GeGa2O4 (space group Ama2), (010) biaxial strain, ε = -2% by DFT-PBEsol (remark: without LO-TO splitting) → top optical phonon 815 cm-1
WGaO4F (space group P4/nmm) by DFT-PBEsol → energy of formation -2.15 eV/atom
GaCoRuTi (space group F-43m), under 4 GPa pressure by DFT (LDA) → density of states within about 0.2 eV of the Fermi level 0.129 states/eV per atom
MgIn2Sc3Cu6 (space group Immm) by optB88-vdW (remark: doubtful: it includes the strain energy of another functional's geometry) → energy of formation -0.31 eV/atom
HfPt7 (space group Fm-3m) by DFT-PBEsol → energy of formation -0.52 eV/atom
CsSbTeO6 (space group P312) by MACE-MPA-0 (machine-learned potential) → energy of formation -1.56 eV/atom
In2PdAgAu2 (space group C2) by DFT-PBEsol (remark: doubtful: the cells may differ in a second way, such as a distortion that only some of them made, so their differences needn't come from the stated change; without LO-TO splitting) → top optical phonon 163 cm-1
CuNi2Fe (space group P4/mmm), lattice fixed to that of FePd2Cu by r2SCAN+rVV10 → net moment 1.12 μB/atom
AgAlTe2 (space group Pmn21), -1.6% biaxial strain in the (100) plane by PET-OMat-S (machine-learned potential) (remark: without LO-TO splitting) → top optical phonon 340 cm-1
Al6SbAs5 (space group Cm) by DFT-r2SCAN → mean distance from the Al site to its 4 nearest neighbours 2.536 Å
InAgTe2 (space group P-4m2) by DFT-r2SCAN → transverse speed of sound in a polycrystal 1.556 km/s, elastic Debye temperature 160.7 K; vs expt.: InAgTe2 (chalcopyrite, I-42d): Debye temperature = 156 K (calorimetric, 0 K value, low-temperature specific heat); InAgTe2 (diamond-like, I-42d): transverse speed of sound = 1.516 km/s (ceramic, ultrasonic resonance interference)
InAu3 (space group Pm-3m) by DFT-r2SCAN → density 15.93 g/cm³, mean distance to the nearest neighbour 2.963 Å, lattice constant a 4.190 Å, mean distance from the Au site to its 12 nearest neighbours 2.963 Å
KZnP (space group P-6m2) by MS1 → energy of formation -0.46 eV/atom
ordered BaS0.25Se0.75 (space group Cmmm), (100) biaxial strain, ε = +1.2% by B1WC → calculated smallest direct gap 2.911 eV
Ga4Ba3O9 (space group R-3m) by DFT-HSE06 → calculated smallest direct gap 3.852 eV
CdTaTi2 (space group Fm-3m) by DFT-r2SCAN → density 9.171 g/cm³, mean distance to the nearest neighbour 2.839 Å, lattice constant a 6.556 Å, mean distance from the Cd site to its 8 nearest neighbours 2.839 Å
MgGaInO4 (space group Imma) by DFT-PBEsol → volume 11.6 Å³/atom
V2WTaC4 (space group P2/m) by HISS+SOC → density of states within about 0.2 eV of the Fermi level 0.314 states/eV per atom
InPtAu2 (space group I4/mmm) by PET-MAD-S 1.6 (machine-learned potential) → volume 17.7 Å³/atom
Ge3C (space group R3m), uniaxial strain ε = -2.25% along [11-20] by SCAN → density of states within about 0.2 eV of the Fermi level 0.133 states/eV per atom
IrMnTaTi (space group F-43m) by DFT-PBEsol → bulk modulus 249 GPa
W2AuPd3 (space group Pmm2), +1.6% uniaxial strain along [001] by EAM (force field) → volume 16.5 Å³/atom
AgAu5 (space group Cmmm), uniaxial strain ε = -0.5% along [010] by EAM (force field) (remark: without LO-TO splitting) → top optical phonon 143 cm-1
In6Ir (space group P4/mmm), (001)-plane biaxial strain: -3%, cell clamped out of plane by PET-OMAD-S (machine-learned potential) (remark: without LO-TO splitting) → top optical phonon 187 cm-1